First-principles data

Compound & Symmetry & Case & Method & Result & lab value \\
\hline
GaAlNAs(11-20) surface & P3m1 & 7.1 Å film & PBEsol & theoretical smallest direct gap 0.509 eV & - \\
potassium chloroaurate & I4/mcm & - & PET-OMAD-S+D3(BJ) (machine-learned potential) & V/N 26.5 Å³ per atom & KAuCl4 (P21/c): volume = 27.61 Å³/atom (diffraction) \\
TaNbAl6(010) surface & C2/m & 3.8 Å film & PET-OMat-S (machine-learned potential) & surface energy 1.84 J m⁻² & - \\
KMnBi & P4/nmm & neutral Bi_{Mn}, 24-atom cell & r2SCAN & total magnetic moment per cell 4 μB; largest single-site spin moment (m_max) 4.287 μB & - \\